Within r2SCAN meta-GGA, MgVBr6 (R-3, no. 148) is found to have an a of 6.466 Å, a unit cell dimension c of 17.50 Å, a ρ_calc of 4.362 g/cm3, a mean NN distance of 2.516 Å, a shortest bond length from Mg to its first coordination sphere of 2.677 Å and a maximum first-shell bond length around magnesium of 2.677 Å.
Within HSE06 hybrid DFT, CuFeBr2I2 (P1, no. 1) is found to have an a of 6.307 Å, a b-axis lattice constant of 6.342 Å, a unit cell dimension c of 6.948 Å, a ρ_calc of 4.002 g/cm3, a mean NN distance of 2.450 Å and a shortest bond length from Br to its first coordination sphere of 2.361 Å.
CuMn2Se4 (Fd-3m, no. 227) (FM configuration) was studied in DFT (PBEsol), where its a equals 10.10 Å, its ρ_calc equals 6.311 g/cm3 and its mean NN distance equals 2.366 Å.
Within r2SCAN meta-GGA, infinite-layer LaNiO2 ([001] axis strained uniaxially by +1.6%) is found to have an a of 3.935 Å, a unit cell dimension c of 3.429 Å, a ρ_calc of 7.182 g/cm3, a mean NN distance of 2.128 Å, a shortest bond length from O to its first coordination sphere of 1.967 Å and a maximum first-shell bond length around oxygen of 1.967 Å. In experiments on unstrained LaNiO2 (infinite-layer tetragonal, P4/mmm), a = 3.958, c = 3.363 Å (300 K, powder XRD).
Within HSE06 hybrid DFT, BaAg2GeS3Se (P21, no. 4) (biaxial ε_∥ = -2%, (100) plane) is found to have an a of 7.367 Å, a b-axis lattice constant of 6.671 Å, a unit cell dimension c of 8.018 Å, a ρ_calc of 5.064 g/cm3, a mean NN distance of 2.415 Å and a shortest bond length from Se to its first coordination sphere of 2.351 Å.
MgZn5Se2Te4 (P3m1) (+0.75% uniaxial strain along [1-100]) was studied in HSE06 hybrid DFT, where its a equals 4.286 Å, its unit cell dimension c equals 21.08 Å, its ρ_calc equals 5.075 g/cm3, its mean NN distance equals 2.584 Å, its shortest bond length from Te to its first coordination sphere equals 2.635 Å and its maximum first-shell bond length around tellurium equals 2.795 Å.
Cu4ScInAl2S4Se4 (C2) (-2% biaxial strain in the (100) plane) was studied in r2SCAN meta-GGA, where its a equals 8.018 Å, its b-axis lattice constant equals 10.93 Å, its unit cell dimension c equals 7.601 Å, its ρ_calc equals 4.549 g/cm3, its mean NN distance equals 2.322 Å and its shortest bond length from Al to its first coordination sphere equals 2.254 Å.
PdNb2Te6 (C2/m, no. 12) ([010] axis strained uniaxially by -3%) was studied in r2SCAN+rVV10, where its a equals 13.84 Å, its b-axis lattice constant equals 3.467 Å, its unit cell dimension c equals 11.33 Å, its ρ_calc equals 7.274 g/cm3, its mean NN distance equals 2.718 Å and its shortest bond length from Pd to its first coordination sphere equals 2.630 Å.